MgFeCo4O8 (I-4m2) by PBE+U => highest spin moment of any atom 3.690 Bohr magnetons
Mo1 Si4 Ti2 W1 (Pm, no. 6), +3% isotropic strain within the (001) plane by DFT (LDA) => calculated electronic band gap 0.00 eV
Al3 Ga2 In1 P6 (Pm, no. 6) by DFT (PBEsol) => E_form -0.45 eV per atom
Au2In (P63/mmc) by SevenNet-l3i5 (machine-learned potential) (remark: without LO-TO splitting) => highest phonon wavenumber at q = 0 (without LO–TO splitting) 134 cm-1
Bi1 O4 Y1 (I41/amd, no. 141) by MACE-MPA-0 (machine-learned potential) => VRH shear modulus G 29.64 GPa, VRH-averaged elastic modulus E 80.76 GPa, elastic tensor component C11 136.4 GPa, elastic tensor component C12 52.94 GPa, elastic tensor component C13 79.24 GPa, elastic tensor component C33 227.6 GPa
ordered Hf0.25Ti0.75O2 (C2/m, no. 12), +0.8% uniaxial strain parallel to [001] by DFT (PBE) => hole effective mass (harmonic mean over directions) 3.261 m_0, strain energy 0.317 meV/atom, applied uniaxial stress (σ > 0 for tension) 1.170 GPa
ZrS2 (zirconium disulfide), sheet by HSE06@PBE => E_vac − E_CBM 4.81 eV
Mg3Zn3SSe5 (Cm), +2.25% biaxial strain in the (001) plane by PBE+D3(BJ) => calculated electronic band gap 1.48 eV
Bi1 S3 Sb1, sheet, +2.4% equibiaxial in-plane strain by PBE0@PBE => calculated electronic band gap 2.44 eV
Al12 As9 P2 Sb1 (Pm, no. 6), (010) in-plane biaxial strain of +2.4%, no out-of-plane cell relaxation by DFT (PBEsol) => hole effective mass (harmonic mean over directions) 0.223 m_0
Au2 O4 Sn1 Sr1 (P-3m1, no. 164), +1.2% isotropic strain within the (10-10) plane by DFT (LDA) (remark: doubtful: the average over energy may be far from the value at the Fermi level itself, and can even change the other way) => near-Fermi-level density of states (DOS, window half-width ≈ 0.2 eV) 0.684 states/eV per atom
Cd1 N2 Ti1 (R-3m, no. 166), +1.6% isotropic strain within the (0001) plane by DFT (PBEsol) => relative change in the (0001) interplanar spacing -1.179 %
S1 Se1 Sn1 (Cc, no. 9), +1.6% strain along [010], no Poisson relaxation by DFT (r2SCAN) (remark: doubtful) => hole effective mass (harmonic mean over directions) 1.052 m_0
VNbCN (P3m1), -1.5% biaxial strain in the (11-20) plane by DFT (PBE) => relative change in the (11-20) interplanar spacing 0.948 %
In2Ge2O7 (indium germanate) (Fd-3m, no. 227), under an applied pressure of 6 GPa by MACE-MPA-0+D3(BJ) (machine-learned potential) => mean atomic volume 10.4 Å³/atom; vs experiment: In2Ge2O7 (C2/m) at ambient pressure: volume = 12.54 Å³/atom (diffraction)
Mg3PAs (Cmme) by DFT (r2SCAN) => mean atomic volume 22.3 Å³/atom
AuCu3-type ThSn3 (Pm-3m, no. 221) by rSCAN => mean atomic volume 26.6 Å³/atom; vs experiment: volume = 26.31 Å³/atom (diffraction)
MnTiO3 (manganese titanate) (R3c, no. 161), +1.5% isotropic strain within the (0001) plane by MACE-MPA-0 (machine-learned potential) => mean atomic volume 11.6 Å³/atom; vs experiment: unstrained MnTiO3 (R-3): volume = 10.89 Å³/atom (diffraction)
As2 Ga3 Sb1 (P3m1, no. 156) by DFT (PBEsol) (remark: doubtful: the k-mesh, or the interpolation on it, may be too coarse) => VRH shear modulus G 31.87 GPa, VRH-averaged elastic modulus E 81.56 GPa, elastic tensor component C11 104.5 GPa, elastic tensor component C12 48.44 GPa, ν (Hill average) 0.280, empirically predicted hardness HV 4.813 GPa
CoCl2 (cobalt chloride), sheet, uniaxially strained in-plane by +0.5%, normal to a shortest lattice vector by MACE-MPA-0 (machine-learned potential) => strain energy 0.108 meV/atom, σ2D (uniaxial, tensile positive) 0.188 N/m
Sb2S3 (antimony trisulfide) (Pnma, no. 62), +1.5% strain along [010], no Poisson relaxation by PBE+D3(BJ) => min. optical phonon freq. at Γ (imag. as negative) 22.44 cm-1
MoCrS4 (P-6m2) by DFT (PBE) => calculated minimum direct band gap 0.727 eV
IrSi (iridium monosilicide) (Pmmn, no. 59), under an applied pressure of 8 GPa by DFT (PBE) => cell length a 2.842 Å, unit-cell parameter b 3.676 Å, c-axis lattice parameter 5.130 Å, mass density 13.65 g/cm3, mean nearest-neighbour distance 2.427 Å, average of the 10 shortest interatomic distances from the Ir site 2.665 Å; vs experiment: IrSi (Pnma) at ambient pressure: density = 13.065 g/cm³ (X-ray)
Hf1 Nb1 (P21/m, no. 11), fixed TaNb cell by DFT (PBE) => near-Fermi-level density of states (DOS, window half-width ≈ 0.2 eV) 1.347 states/eV per atom, average Fermi velocity 3.234 10⁵ m/s
4H-SiC (P63mc), at 6 GPa by DFT (PBEsol) => mean atomic volume 10.1 Å³/atom; vs experiment: SiC (R3m) at ambient pressure: volume = 10.33 Å³/atom (diffraction)
Al1 Be1 (P-6m2, no. 187), under an applied pressure of 12 GPa by rev-vdW-DF2 => calculated electronic band gap 0.00 eV
CaSeO4 (calcium selenate) (Cmcm, no. 63) by DFT (PBEsol) => calculated minimum direct band gap 4.180 eV
Ag1 Al2 Co1 (P4/mmm, no. 123) by DFT (PBE) => near-Fermi-level density of states (DOS, window half-width ≈ 0.2 eV) 0.309 states/eV per atom, average Fermi velocity 7.039 10⁵ m/s, spin polarisation of the electronic states near the Fermi level 15.60 %, highest spin moment of any atom 0.565 Bohr magnetons
ordered Sn0.5Ge0.5Se2 (P-3m1, no. 164) by PBE+D3(BJ) => mean atomic volume 23.7 Å³/atom
2H-Si0.5Ge0.5 by SCAN => calculated minimum direct band gap 0.769 eV
LaBi2O4Cl (P4/mmm), on the lattice of YBi2O4Cl by DFT (PBEsol) => electron band mass 0.25 m_0
Co1 Mn1 Ru2 (P3m1, no. 156) by DFT (r2SCAN) (remark: doubtful: it includes the strain energy of another functional's geometry) => E_form 0.20 eV per atom